Simulation summary

BaSrSb2O4Cl2 in Amm2 by DFT (LDA) → one-third of the trace of the high-frequency dielectric tensor 4.103, n_∞ (orientational average) 2.026
VSe in P-6m2, on the lattice of TiSe by DFT-HSE06 → calculated band gap 0.00 eV
CsVCl6 in F-43m by DFT-PBEsol (remark: doubtful) → static ε_r 6.3
Ba2SnO4 in Pbam by DFT-r2SCAN → average volume per atom 16.9 Å³/atom; vs measured: Ba2SnO4 (I4/mmm): volume = 16.17 Å³/atom (diffraction)
MgYCu2Ga2 in P-3m1 by DFT-HSE06 → calculated band gap 0.00 eV
InGa3AlAs5 in R3m by optPBE-vdW → average volume per atom 25.2 Å³/atom
CdZn7S4Se4 in P3m1 by Stillinger-Weber (force field) → compression modulus 78 GPa
Y2PdAg in P4/mmm, ε_biax = +2% in the (110) plane, all other strains zero by DFT-HSE06 → lowest zone-center optical phonon frequency (negative if imaginary) 70.04 1/cm
ScHOSe in P2_1/m, at the lattice parameters of YHOSe by DFT-r2SCAN (remark: without LO-TO splitting) → highest phonon wavenumber at q = 0 (without LO–TO splitting) 3634 1/cm
VSiC2 in Pmn2_1 by MACE-MPA-0 (machine-learned potential) → polycrystalline shear modulus in the Voigt-Reuss-Hill approximation 65.58 GPa, polycrystalline Young's modulus (Hill) 173.8 GPa, VRH Poisson's ratio 0.325, longitudinal wave speed c_L in a polycrystal 8.069 km s⁻¹, shear sound speed (polycrystalline) 4.106 km s⁻¹, θ_D^el 616.0 K
Pt2Cu2AsPS4 in Cm by r2SCAN+SOC → mean density of states in a window of roughly ±0.2 eV centred on E_F 0.045 states/eV per atom
Co2FeAl in Fm-3m, -1% biaxial strain in the (001) plane by EAM (force field) (remark: without LO-TO splitting) → highest phonon wavenumber at q = 0 (without LO–TO splitting) 343 1/cm
Si5GeSn4 in R3m, at 4 gigapascals by MACE-MPA-0 (machine-learned potential) → average volume per atom 25.0 Å³/atom
Be2Zn3S3Se2 in R3m by DFT-r2SCAN → calculated smallest valence-to-conduction band gap at the same k-point 2.736 eV
Ta2Cu3IrAl2 in P4mm, at the lattice parameters of Ta2Ru3IrAl2 by vdW-DF-cx → mean density of states in a window of roughly ±0.2 eV centred on E_F 0.609 states/eV per atom
Sc3As2S in P-3m1, +2.4% biaxial strain in the (0001) plane by PET-OMAD-S (machine-learned potential) (remark: without LO-TO splitting) → highest phonon wavenumber at q = 0 (without LO–TO splitting) 296 1/cm
CuAu-ordered CuInS2, +3% (100) biaxial strain by DFT-r2SCAN → E_strained − E_unstrained 15.14 meV per atom, mean in-plane stress σ_∥ (positive = tensile) 3.724 GPa
LaPtGa in P6_3/mmc by vdW-DF2 → mean density of states in a window of roughly ±0.2 eV centred on E_F 0.812 states/eV per atom
Cd3ZnO4 in Pm by DFT-r2SCAN (remark: without LO-TO splitting) → highest phonon wavenumber at q = 0 (without LO–TO splitting) 511 1/cm
SrS in R3m by DFT-PBEsol → average volume per atom 26.9 Å³/atom; vs measured: SrS (Fm-3m): volume = 27.14 Å³/atom (diffraction)
Cs2KRbSe2 in P-4m2 by DFT-PBEsol → average volume per atom 43.9 Å³/atom
Y2S3 in R-3 by DFT-r2SCAN → average volume per atom 26.5 Å³/atom; vs measured: Y2S3 (P21/m): volume = 23.57 Å³/atom (293 K, diffraction)
ZnThN2 in Pmmn by revTPSS → hole effective mass m_h* harmonically averaged over directions 1.210 m0
Pt4Au in C2/m by DFT-r2SCAN → lattice parameter along the a axis 4.830 Å, b lattice parameter 2.790 Å, unit cell dimension c 11.77 Å, mass per unit volume 20.67 g cm⁻³, mean distance to the closest neighbouring atom 2.788 Å, lattice parameter β (conventional cell) 98.03 deg
Ba3Sc2Cu2O5Se2 in I4/mmm by SevenNet-0 (machine-learned potential) → formation enthalpy -2.39 eV per atom
CaAgCuSi2 in I-4m2, at 6 GPa by DFT-PBEsol → average volume per atom 16.2 Å³/atom
AgTaO3 in C2/m by r2SCAN-L → calculated band gap 2.08 eV
Ba3Lu2O7 in I4/mmm, ε_biax = +2% in the (110) plane, all other strains zero by DFT-r2SCAN → calculated band gap 0.00 eV
rock-salt YN in Fm-3m, -1.5% uniaxial strain along [001] by PET-OMAD-S (machine-learned potential) → E_strained − E_unstrained 3.295 meV per atom, uniaxial stress σ (positive in tension) -5.035 GPa
Ba3Lu4O9 in R32, +5.4% [11-20]/[1-100] shear strain by DFT-HSE06 → calculated band gap 4.69 eV; vs measured: unstrained Ba3Lu4O9 (R3): band gap = 5.64 eV (powder, diffuse reflectance)
GaAlNAs in R3m, +2.4% [0001]/[11-20] shear strain by DFT-PBEsol → mean distance to the closest neighbouring atom 2.082 Å, shortest Ga–neighbor distance in the first coordination shell 1.973 Å, maximum first-shell Ga–neighbour separation r_max 1.973 Å
ZnZr3 in P6_3/mmc, at the lattice parameters of MgZr3 by DFT-PBEsol (remark: doubtful) → ab-plane electron-phonon resistivity at 300 K 146.9 μΩ cm, c-axis ρ_e-ph at 300 K 162.8 μΩ cm, dimensionless electron–phonon coupling λ_el-ph 1.283, electron mean free path λ (300 K) 0.906 nm